Calculated properties

Crystal  Symmetry  Case  Method  Remark  Result  expt.
AuBSi  P63/mmc  -  MACE-MPA-0 (machine-learned potential)  doubtful: it relaxed to a cell whose proportions differ from the given one's by over 8%  minimum optical phonon frequency ω_min at the Γ point (imaginary modes negative) -173.9 cm⁻¹  -
Hf2ZrC3  P2/m  -  MACE-MPA-0 (machine-learned potential)  -  ΔEf -0.97 eV/atom  -
TiVO4  Pmc21  +1% biaxial strain in the (001) plane  DFT-PBE  -  longest center-to-vertex distance in the O coordination polyhedron 1.981 angstrom; (001) out-of-plane strain -0.612 %  -
ordered Cd0.5Hg0.5Te  P3m1  +1% (0001) biaxial strain  PET-MAD-S 1.6+D3(BJ) (machine-learned potential)  -  total energy per atom referenced to zero strain 1.595 meV per atom; average in-plane stress (σxx + σyy)/2 (tensile > 0) 0.728 GPa  -
NiAs-type SnCu  P6_3/mmc  uniaxially strained by -4.5% along [0001], zero transverse strain  DFT-PBEsol  -  D(E) averaged from about 0.2 eV below to about 0.2 eV above EF 0.303 states/eV per atom; mean Fermi velocity ⟨vF⟩ 11.91 10⁵ m/s; stress along the uniaxial loading direction (positive for tension) -9.661 GPa  -
D022 VPd3  I4/mmm  +2.4% biaxial strain in the (001) plane, other dimensions held  DFT-PBEsol  doubtful  total energy per atom referenced to zero strain 22.07 meV per atom  -
MgV2O6  C2/m  at 8 GPa  mBJ  doubtful  conduction-band effective mass 1.67 m0  -
B2 RuTi  Pm-3m  -  optB88-vdW  -  mean atomic volume 14.6 Å³/atom  volume = 14.42 Å³/atom (diffraction)
BiMn2VO7  Cm  +1% (001) biaxial strain  DFT-PBE  -  mean atomic volume 12.7 Å³/atom  -
body-centered cubic Ba  -  -  DFT-r2SCAN  -  bulk modulus B 8 GPa  bulk modulus = 9.575 GPa (bcc, adiabatic)
Rb2AgTaS4  Fddd  on the lattice of Cs2AgTaS4  DFT-PBEsol  doubtful  conduction-band effective mass 1.40 m0  -
cubic K2SeBr6  Fm-3m  -  SCAN  -  theoretical minimum direct band gap 2.227 eV  -
CuNb  Cmcm  -  PET-MAD-S 1.6 (machine-learned potential)  -  ΔEf 0.07 eV/atom  -
HgGeTe2  -  nanosheet, biaxially strained in plane by -1.2%  DFT-PBEsol  doubtful  vacuum work function 5.04 eV  -
Ta5Ge3  I4/mcm  -0.5% [110] uniaxial strain  DFT-PBE  -  theoretical energy gap 0.00 eV  unstrained Ta5Ge3 (α, I4/mcm): band gap = 0 eV (metallic, no gap)
RbFeCl3  P6_3/mmc  -  DFT-r2SCAN  -  maximum spin magnetic moment on a single atom 3.544 μB  ordered moment = 2 μB (for Fe, 1.6 K, neutron powder diffraction)
chalcopyrite LiInS2  -  -  DFT-PBEsol  -  ΔEf -0.95 eV/atom  -
PbSi2  P3m1  keeping the SnSi2 lattice  PET-OMat-S (machine-learned potential)  -  Hill-averaged shear modulus GH 27.70 GPa; Hill Young's modulus EH 73.09 GPa; elastic constant C11 106.5 GPa; elastic constant C12 49.69 GPa; elastic constant C13 42.33 GPa; elastic constant C33 124.6 GPa  -
Na4SrSe2F2  P4/mmm  on the lattice of Na4SrTe2F2  r2SCAN+D3(BJ)  -  theoretical energy gap 1.76 eV  -
SbInNi2O6  R3  +3% (0001) biaxial strain  PBE+D2  -  net magnetic moment μ 0.00 μ_B/atom  -
CaMg2Bi2  P-3m1  -  RPBE  -  elastic constant C13 17.12 GPa; elastic constant C33 56.79 GPa; elastic constant C44 22.20 GPa; Poisson's ratio (Hill) 0.232; longitudinal sound speed in the polycrystalline material 3.435 km/s; polycrystalline transverse sound velocity 2.029 km/s  -
ordered Sc0.75Al0.25N  P-43m  -0.75% [110] uniaxial strain  DFT-r2SCAN  without LO-TO splitting  highest Γ-point phonon frequency 643 cm⁻¹  -
VCr2AlO6  R3  -2% (0001) biaxial strain  DFT-PBE  not the ground state  net magnetic moment μ 0.80 μ_B/atom  -
Sb2SeTe2  -  nanosheet  HSEsol  -  theoretical minimum direct band gap 1.229 eV  -
ZnTiO3  Pna2_1  +1.5% (001) biaxial strain  PET-OMat-S+D3(BJ) (machine-learned potential)  without LO-TO splitting  highest Γ-point phonon frequency 749 cm⁻¹  -
ordered Hf0.5Zr0.5GeO4  Pmm2  -  SevenNet-l3i5 (machine-learned potential)  -  ΔEf -2.16 eV/atom  -
Ti2N2O  Cmc21  -  DFT-PBE  doubtful  harmonic average of the effective mass of holes over crystal directions 2.047 m0  -
LiLa2RuO6  P21/c  -1.5% uniaxial strain along [010]  DFT-PBE  not the ground state  net magnetic moment μ 0.30 μ_B/atom  -
MnPS3  C2/m  +1.8% shear strain between [010] and [100]  DFT-PBE  -  net magnetic moment μ 0.00 μ_B/atom  -
Cs4Au6S5  P31m  uniaxially strained by +1.5% along [0001], zero transverse strain  HSE06@PBE  -  theoretical minimum direct band gap 3.172 eV  -
ordered CoGe0.5Si0.5  P2_1  -  DFT-PBE  -  average first-shell bond length around the Co site 2.585 angstrom  -
In2O3  Pbcn  -1.2% uniaxial strain along [001]  CHGNet 0.3.0+D3(BJ) (machine-learned potential)  -  mean atomic volume 12.5 Å³/atom  unstrained In2O3 (R-3c): volume = 12.61 Å³/atom (diffraction)